{"formula": "Sc2SeS", "sg": "P63/mmc", "xc": "r2SCAN", "formation energy [eV per atom]": -2.05}
{"formula": "indium disilicate", "sg": "C2/m", "case": "-2.4% [010] uniaxial strain", "xc": "GW (G₀W₀@r2SCAN)", "calculated minimum direct energy gap [eV]": 5.446}
{"formula": "Cd3Hg3Se5Te", "sg": "P3m1", "case": "ε_biax = -1% in the (10-10) plane", "xc": "Stillinger-Weber (force field)", "lowest zone-center optical phonon frequency (negative if imaginary) [cm^-1]": 24.83}
{"formula": "K2Na2HgAs2", "sg": "R-3m", "xc": "mBEEF", "CBM effective mass [m_0]": 0.29}
{"formula": "CsPtH2", "sg": "Cmcm", "case": "lattice parameters set to FrPtH2 values", "xc": "PET-MAD-S 1.6 (machine-learned potential)", "lowest zone-center optical phonon frequency (negative if imaginary) [cm^-1]": 46.58}
{"formula": "TiCoCu", "sg": "Cmcm", "xc": "BEEF-vdW", "average volume per atom [Å^3/atom]": 12.9}
{"formula": "EuSnSeTe", "sg": "R-3m", "xc": "PET-OMat-S (machine-learned potential)", "formation energy [eV per atom]": -1.09}
{"formula": "hafnium silicate", "sg": "F-43m", "xc": "LDA", "average volume per atom [Å^3/atom]": 22.8, "experiment": "HfSiO4 (I41/amd): volume = 10.73 Å³/atom (diffraction)"}